{"formula": "AgAuS2", "sg": "P21/c, no. 14", "xc": "DFT (r2SCAN)", "net magnetization [μB/atom]": 0.0}
{"formula": "SrCuScTe3", "sg": "Cmcm", "xc": "hybrid DFT (HSE06)", "calculated electronic band gap [eV]": 0.9}
{"formula": "Ce in a {Lu10Y2}[Sc8](Al12)O48 host", "xc": "VASP (LDA)", "luminescence energy [eV]": 2.590, "vibrational width (T = 300 K) [meV]": 219}
{"formula": "Bi2GeTe4", "sg": "R-3m, no. 166", "case": "compare: mixture", "xc": "DFT-LDA", "volume in the local-density approximation [A^3/atom]": 30.51, "LDA formation energy [eV atom⁻¹]": -0.172, "measured": "volume 29.61 Å³/atom (diffraction), formation enthalpy -149.8 kJ/mol (298 K, EMF)"}
{"formula": "Hf2Ni2Sn", "sg": "P42/mnm", "xc": "DFT (r2SCAN)", "net magnetization [μB/atom]": 0.0}
{"formula": "InP doped with cadmium to a concentration of 2×10¹⁴ cm⁻³ at a strain of +0.5%", "xc": "VASP (r2SCAN)", "E_bind [meV]": 43.3, "RMS radius [nm]": 2.38, "freeze-out temp. [K]": 66.2}
{"formula": "KPbOF", "sg": "P4/nmm", "xc": "HSE06+D3", "calculated electronic band gap [eV]": 3.9}
{"formula": "bis(dimethylamino)germane at 100 °C", "xc": "B3LYP-D3(BJ) energies with OrbMol vibrations in transition-state theory and a hole-coating simulation", "log₁₀ of the coated fraction of the slower-reacting surface": -8.18}
{"formula": "beta-Li3PO4", "xc": "r2SCAN+rVV10", "Wulff-shape surface energy Σγ_hkl A_hkl/ΣA_hkl [J/m²]": 0.80, "largest {hkl} Wulff area fraction [%]": 50, "ECS flatness": 1.16, "particle elongation (Gibbs–Wulff construction)": 1.44, "Wulff shape sphericity Ψ": 0.85, "formation energy of a 5-nanometer particle [eV atom⁻¹]": -2.552}
{"formula": "L21 Au2ZrIn(110) surface", "xc": "DFT (r2SCAN)", "E_vac − E_F [eV]": 4.6}
{"formula": "Gd2MgNi2", "sg": "P4/mbm, no. 127", "xc": "DFT (r2SCAN)", "remark": "the magnetic order is undecided", "maximum magnetic moment on an individual atom [μB]": 7.10, "magnitude of the spin polarisation of the Fermi-level density of states [%]": 0.0}
{"formula": "YBeGe", "sg": "P63/mmc", "xc": "r2SCAN+rVV10", "formation energy [eV atom⁻¹]": -0.8}